Calculated properties

We ran PBEsol on rhombohedral Pb4SnSeTe4 (R3m) and found that its V/N is 31.9 Å3/atom.

When SnSiGe (Cm) is calculated with PBE, the V/N is 26.3 Å3/atom.

When L12 PtAu3 (Pm-3m) is calculated with r²SCAN, the V/N is 16.9 Å3/atom.

We ran PET-OMat-S (machine-learned potential) on triclinic Si6GeC3Sn2 (P1) and found that its V/N is 17.7 Å3/atom.

We ran PBEsol on tetragonal vanadium boride V3B2 (P4/mbm) and found that its V/N is 9.7 Å3/atom. In the lab, it shows a volume of 10.02 Å³/atom (diffraction).

When trigonal lanthanum yttrium oxide LaYO3 (P-3m1) is calculated with r²SCAN, the V/N is 15.0 Å3/atom.

We ran SevenNet-l3i5 (machine-learned potential) on tetragonal ordered W0.5Mo0.5Si2 (P4/mmm) and found that its V/N is 13.6 Å3/atom.

We ran PET-MAD-S 1.6+D3(BJ) (machine-learned potential) on luzonite-type In0.25Ga0.75P and found that its V/N is 21.2 Å3/atom.

We ran PBEsol on HfTiMo2O8 (P2) and found that its V/N is 12.6 Å3/atom.

When GeCSi4 (P-1) is calculated with PBEsol, the V/N is 16.7 Å3/atom.

We ran PBE on hexagonal GaP and found that its V/N is 20.9 Å3/atom. Experimentally, GaP (F-43m) has a volume of 20.24 Å³/atom (diffraction).

We ran PET-OMat-S (machine-learned potential) on orthorhombic cadmium iron oxide Cd3FeO4 (Fmmm) (remark: not the ground state) and found that its V/N is 15.7 Å3/atom.

We ran PET-OMat-S (machine-learned potential) on tetragonal Ni-Cu-Al compound NiCuAl2 (P4/mmm) and found that its V/N is 12.6 Å3/atom.

When Cr3CuC (Pm-3m) is calculated with PBE, the V/N is 11.1 Å3/atom.

When monoclinic In2GaBAlSb5 (C2) is calculated with PET-OMat-S (machine-learned potential), the V/N is 29.8 Å3/atom.

When SrFe2As2 (I4/mmm) is calculated with MACE-MPA-0 (machine-learned potential), the V/N is 18.0 Å3/atom. As measured, SrFe2As2 (I4/mmm) has a volume of 19.04 Å³/atom (diffraction).